Computed values

Compound	Space group	Case	Theory	Remark	Result	expt.
TiCrMn	I4mm	-	HSE06	-	density of states N(E) averaged over approximately EF ± 0.4 eV 0.462 states/eV per atom; isotropic shear modulus μ (Hill approximation) 124.6 GPa; E_Hill 315.8 GPa; stiffness matrix element C11 446.7 GPa; stiffness matrix element C12 110.6 GPa; stiffness matrix element C13 130.6 GPa	-
MgAlY6C2	P4/mmm	(1,1) superlattice	PBEsol	-	E_f -0.34 eV atom⁻¹	-
CaIrPtSiGe	Pmm2	(1,1) superlattice	SevenNet-0 (machine-learned potential)	-	E_f -0.85 eV atom⁻¹	-
HfPtNi4	F-43m	-	SevenNet-0 (machine-learned potential)	-	bulk modulus B0 210 GPa	-
Cr4CoNiB4	Pmmm	(1,1) superlattice	r²SCAN	-	E_f -0.25 eV atom⁻¹	-
wurtzite AlN	P63mc	-	HSE06	-	isotropic shear modulus μ (Hill approximation) 132.1 GPa; E_Hill 328.8 GPa; stiffness matrix element C11 411.0 GPa; stiffness matrix element C12 142.9 GPa; stiffness matrix element C13 109.5 GPa; stiffness matrix element C33 385.3 GPa	shear modulus = 131 GPa (ceramic, average over several tests, plate impact tests), Young's modulus = 345 GPa (bulk value), C11 = 402.5 GPa (wurtzite), C12 = 140 GPa (hexagonal, single crystal, extracted by fitting measured SAW data, surface acoustic wave velocities), C13 = 98.9 GPa (single crystal, 300 K), C33 = 395 GPa (wurtzite)
MgZnSn2Sb4	P2221	(2,2) superlattice	HSE06	-	E_f -0.16 eV atom⁻¹	-
K2ZrTiO6	Cm	1 + 1 superlattice	HSE06	-	mean atomic volume 13.4 Å³ per atom	-
ReSSe	F-43m	-	r²SCAN	-	hole effective mass mh* harmonically averaged over directions 0.533 m_0	-
chalcopyrite magnesium silicon diphosphide	I-42d	-	PBEsol	-	hole effective mass mh* harmonically averaged over directions 0.340 m_0	-
Hf2OsIn3	P63/mmc	-	r²SCAN	-	density 12.43 g/cm³; mean NN distance 2.880 Å; lattice constant a 5.561 Å; lattice constant c 8.893 Å; mean interatomic distance between indium and its 6 nearest neighbouring atoms 2.771 Å	-
Ag4Au2InSn	P3m1	(2,2) superlattice	r²SCAN	-	E_f 0.05 eV atom⁻¹	-
La2TaNbO8	Cm	2 + 2 superlattice	MACE-MPA-0 (machine-learned potential)	-	E_f -3.33 eV atom⁻¹	-
HfNiAuAl	P-3m1	-	r2SCAN+rVV10	-	density of states N(E) averaged over approximately EF ± 0.4 eV 0.418 states/eV per atom	-
MoSi2-type Au2Al	-	-	r²SCAN	-	E_f -0.31 eV atom⁻¹	Au2Al (γ): formation enthalpy = -104.7 kJ/mol, or -0.3617 eV/atom
bromargyrite (silver(I) bromide)	-	-	PBEsol	-	average high-frequency dielectric constant 6.502; n∞ (orientational average) 2.550; birefringence (ne − no) 0.000	electronic permittivity = 4.62 (298 K), refractive index = 2.313 (at 496 nm, 299 K)
Nb3Ta2Mo2	R-3m	-	BEEF-vdW	-	density of states N(E) averaged over approximately EF ± 0.4 eV 1.018 states/eV per atom	-
GeSe2 (germanium(IV) selenide)	I-42d	-	evGW@r2SCAN	-	median ħω of optical transitions 6.364 eV	-
MnNiSi	Pnma	-	r²SCAN	-	E_f -0.54 eV atom⁻¹	-
D019 Ti3Sn	-	-	BEEF-vdW	-	density of states N(E) averaged over approximately EF ± 0.4 eV 1.280 states/eV per atom	-
Hf2Zn	I4/mmm	-	HSEsol	-	computed band gap 0.00 eV	-
PbSnSe2	-	sheet, bilayer, twist angle 180°, Pb above subsurface Se	HISS	-	density of states N(E) averaged over approximately EF ± 0.2 eV 0.234 states/eV per atom	-
ZrTaC2	P-3m1	(3,3) superlattice	rMS-RPBEl	-	density of states N(E) averaged over approximately EF ± 0.4 eV 0.247 states/eV per atom	-
KRbTiCl5	Pmm2	(2,2) superlattice	PBEsol+DMFT	-	largest local d moment surviving at long times in the paramagnet 0.992 μ_B; largest instantaneous d-electron local moment 1.406 μ_B	-
BaSrMg4Cu2In2	P4mm	(2,2) superlattice	r²SCAN	doubtful: it includes the strain energy of another functional's geometry	E_f -0.18 eV atom⁻¹	-
delafossite copper(I) aluminate	R-3m	-	RPA@r2SCAN	-	E_f -2.37 eV atom⁻¹	-
V2Cu2AlIn	P4/nmm	(2,2) superlattice	optB88-vdW	doubtful: it includes the strain energy of another functional's geometry	E_f -0.04 eV atom⁻¹	-
Zn2SiGeP4	Pm	(1,1) superlattice	BEEF-vdW	-	density of states N(E) averaged over approximately EF ± 0.4 eV 0.133 states/eV per atom	-
PdPtZn2O4	R-3m	(2,2) superlattice	r²SCAN	-	density of states N(E) averaged over approximately EF ± 0.4 eV 0.596 states/eV per atom	-
InGaAl2Sb2As2	P2	(1,1) superlattice	r²SCAN	-	density of states N(E) averaged over approximately EF ± 0.4 eV 0.334 states/eV per atom	-
K2TaNbO6	R3m	(1,1) superlattice	r²SCAN	doubtful: two programs disagree under PBEsol	median ħω of optical transitions 6.432 eV	-
Mg4Ta2Pd3Pt3	P4/mmm	1 + 1 superlattice	WC	-	density of states N(E) averaged over approximately EF ± 0.4 eV 0.450 states/eV per atom	-